{"formula": "BaLaZn2Ge2 (barium lanthanum zinc germanide)", "sg": "P-3m1, trigonal", "case": "fixed BaLaZn2Si2 cell", "xc": "HSE03", "calculated electronic band gap [eV]": 0.00}
{"formula": "GaAuBi2", "sg": "R3m", "case": "at 6 GPa", "xc": "HSE06", "calculated electronic band gap [eV]": 0.00}
{"formula": "Rb2AuAs (rubidium gold arsenide)", "sg": "Cmcm, orthorhombic", "case": "fixed Cs2AuAs cell", "xc": "AK13", "calculated electronic band gap [eV]": 2.18}
{"formula": "MgIn2SnO6 (magnesium indium tin oxide)", "sg": "R3, rhombohedral", "case": "uniaxially strained by -0.5% along [1-100]", "xc": "AM05", "calculated electronic band gap [eV]": 1.80}
{"formula": "FeNi2Te4 (iron nickel telluride)", "sg": "C2/m, monoclinic", "case": "pressurized to 10 GPa", "xc": "PBEsol+DMFT", "calculated electronic band gap [eV]": 0.00}
{"formula": "hexagonal SZn", "case": "uniaxially strained by +1.5% along [1-100]", "xc": "TASK", "calculated electronic band gap [eV]": 3.87, "experiment": "unstrained SZn (2H, P63mc): band gap = 3.91 eV (2 K, gap at Gamma)"}
{"formula": "TiNbCu2Si4 (titanium niobium copper silicide)", "sg": "P4mm, tetragonal", "xc": "HSE06", "calculated electronic band gap [eV]": 0.00}
{"formula": "InAlN2 (indium aluminum nitride)", "sg": "P3m1, trigonal", "case": "(11-20) biaxial strain, ε_∥ = +1%, ε_⊥ = 0", "xc": "HSE06", "calculated electronic band gap [eV]": 1.96, "experiment": "Al0.5In0.5N (alloy, wurtzite, P63mc): optical gap = 2.56 eV (film, sputtered on sapphire, degenerate n-type 10^20-10^21 cm-3, Burstein-Moss shifted)"}
{"formula": "BaMg3La2 intermetallic", "sg": "P4/mmm, tetragonal", "xc": "WC", "calculated electronic band gap [eV]": 0.00}
{"formula": "rock-salt CaO", "sg": "Fm-3m", "xc": "HSE06", "calculated electronic band gap [eV]": 5.32, "experiment": "band gap = 7.0 eV"}
{"formula": "HfS5SeSn2", "sg": "Cm, monoclinic", "case": "uniaxially strained by -1.5% along [001]", "xc": "r²SCANh", "calculated electronic band gap [eV]": 1.41}
{"formula": "Cs4InF5 (cesium indium fluoride)", "sg": "I4, tetragonal", "xc": "PBEsol", "calculated electronic band gap [eV]": 3.59}
{"formula": "Li2MgCdN2", "sg": "R3m", "case": "on the lattice of Li2MgZnN2", "xc": "WC", "calculated electronic band gap [eV]": 0.93}
{"formula": "VPbO2 (vanadium lead oxide)", "sg": "R-3m, rhombohedral", "xc": "LDA", "calculated electronic band gap [eV]": 0.00}
{"formula": "Ruddlesden–Popper LaNaO4Ti", "xc": "DD-r²SCANH", "calculated electronic band gap [eV]": 5.23}
{"formula": "MgZrIrTl intermetallic", "sg": "F-43m, cubic", "case": "fixed MgZrIrAl cell", "xc": "evGW0@r²SCAN", "calculated electronic band gap [eV]": 1.26}
{"formula": "RuP", "sg": "Pnma", "xc": "r²SCAN", "calculated electronic band gap [eV]": 0.00}
{"formula": "SnPb2CGe2", "sg": "I-4m2", "case": "+5.4% shear strain between [001] and [110]", "xc": "HSE06", "calculated electronic band gap [eV]": 0.00}
{"formula": "Ba2Ca2SiGeS8", "sg": "Pm", "xc": "DD-RSH-CAM", "calculated electronic band gap [eV]": 4.36}
{"formula": "Au2AgNiIn2 intermetallic", "sg": "C2, monoclinic", "case": "under biaxial strain of +1% in the (010) plane", "xc": "r²SCAN", "calculated electronic band gap [eV]": 0.00}
{"formula": "InGa2AlO6", "sg": "R-3", "case": "at 10 GPa", "xc": "MS-B86bl", "calculated electronic band gap [eV]": 3.15}
{"formula": "Sr5Te3SSe", "sg": "Cm", "xc": "PBEsol", "calculated electronic band gap [eV]": 1.54}
{"formula": "Hf2Ge (hafnium germanide)", "sg": "I4/mcm, tetragonal", "case": "[001], [110] shear strain component = +3%", "xc": "HSE06", "calculated electronic band gap [eV]": 0.00, "experiment": "unstrained Hf2Ge (I4/mcm): band gap = 0 eV (metallic, no gap)"}
{"formula": "Ba4ClSbTe2", "sg": "I4/mmm, tetragonal", "xc": "PBEsol", "calculated electronic band gap [eV]": 0.45}